First-principles data

formula, symmetry, system, method, remark, result, lab value
lithium metaborate, P2/c, -, r2SCAN+rVV10, -, atomic volume 9.3 Å³/atom, LiBO2 (P21/c): volume = 9.26 Å³/atom (diffraction)
iron vanadate, F-43m, -, DFT (r2SCAN), -, E_form -2.12 eV atom⁻¹, FeVO4 (P-1): formation enthalpy = -277.72 kcal/mol (298 K)
AlCdPS, Pmm2, -, r2SCANh, -, atomic volume 22.5 Å³/atom, -
Bi4Ni3Th3, I-43d, start: r²SCAN, G0W0 from r2SCAN, -, G0W0-corrected r2SCAN minimum direct band gap 1.19 eV; minimum direct gap minus fundamental gap from G0W0 on top of r2SCAN 0.16 eV, -
ScNdRb2Se4, R3m, -, hybrid DFT (HSE06), 4f levels left out, theoretical direct gap E_g^dir 3.06 eV, -
LuYCl6, P-6, -, r2SCAN+rVV10, -, atomic volume 23.3 Å³/atom, -
Ni5CeGe3, Cmcm, -, DFT (r2SCAN), -, E_form -0.50 eV atom⁻¹, -
CrCsO3Br, C2/m, -, r2SCAN+U, -, density 3.47 g/cm3; decomposition energy ΔE_d (compound minus competing phases) 86 meV/atom, -